{"formula": "hexagonal ZnSe", "case": "-4.5% biaxial strain parallel to (10-10)", "xc": "PBEsol+D3(BJ)", "remark": "without LO-TO splitting", "top zone-centre optical mode [1/cm]": 255, "observed": "unstrained ZnSe (zinc blende, F-43m): highest zone-centre phonon 205 cm⁻¹ (powder, 300 K, Raman scattering)"}
{"formula": "Ga2AlBP4", "sg": "P3m1, no. 156", "case": "-1.5% biaxial strain parallel to (10-10)", "xc": "r²SCAN", "remark": "without LO-TO splitting", "top zone-centre optical mode [1/cm]": 714}
{"formula": "InGa3As2SbP", "sg": "Pm", "xc": "PET-MAD-S 1.6 (machine-learned potential)", "remark": "without LO-TO splitting", "top zone-centre optical mode [1/cm]": 316}
{"formula": "Ru", "sg": "R-3m", "xc": "GFN1-xTB (tight binding)", "remark": "without LO-TO splitting", "top zone-centre optical mode [1/cm]": 206}
{"formula": "BaPb2Te3", "sg": "P-3m1", "case": "on the lattice of BaSn2Te3", "xc": "r²SCAN", "remark": "without LO-TO splitting", "top zone-centre optical mode [1/cm]": 129}
{"formula": "Ni2SnO4", "sg": "Fd-3m, no. 227", "case": "constrained to the Ni2GeO4 lattice", "xc": "SevenNet-l3i5 (machine-learned potential)", "remark": "without LO-TO splitting", "top zone-centre optical mode [1/cm]": 786}
{"formula": "TiAgF6", "sg": "P-1, no. 2", "xc": "PBEsol", "remark": "without LO-TO splitting", "top zone-centre optical mode [1/cm]": 618}
{"formula": "Sn2SiGe3", "sg": "Cm, no. 8", "xc": "PET-OMAD-S (machine-learned potential)", "remark": "without LO-TO splitting", "top zone-centre optical mode [1/cm]": 362}
{"formula": "Ga2BAlN3As", "sg": "Pm, no. 6", "xc": "SevenNet-l3i5 (machine-learned potential)", "remark": "without LO-TO splitting", "top zone-centre optical mode [1/cm]": 823}
{"formula": "La2ScInO", "sg": "P4/mmm, no. 123", "xc": "r²SCAN", "remark": "without LO-TO splitting", "top zone-centre optical mode [1/cm]": 354}
{"formula": "Cu2GeS2Te", "sg": "Imm2, no. 44", "case": "uniaxial [010] strain of +1%", "xc": "r²SCAN", "remark": "without LO-TO splitting", "top zone-centre optical mode [1/cm]": 362}
{"formula": "BaMgZn2Al2", "sg": "P-3m1, no. 164", "xc": "MACE-MPA-0 (machine-learned potential)", "remark": "without LO-TO splitting", "top zone-centre optical mode [1/cm]": 233}
{"formula": "Cd3MgS3Te", "sg": "R3m, no. 160", "xc": "PBEsol", "remark": "without LO-TO splitting", "top zone-centre optical mode [1/cm]": 316}
{"formula": "ZnZr3", "sg": "P-6m2, no. 187", "xc": "PET-OMat-S (machine-learned potential)", "remark": "without LO-TO splitting", "top zone-centre optical mode [1/cm]": 170}
{"formula": "Ag3CuIn2", "sg": "Pm, no. 6", "case": "[001], [010] shear strain component = +0.75%", "xc": "r²SCAN", "remark": "without LO-TO splitting", "top zone-centre optical mode [1/cm]": 173}
{"formula": "chalcopyrite AgAlS2", "sg": "I-42d", "case": "-2% uniaxial strain along [001]", "xc": "r²SCAN", "remark": "without LO-TO splitting", "top zone-centre optical mode [1/cm]": 446}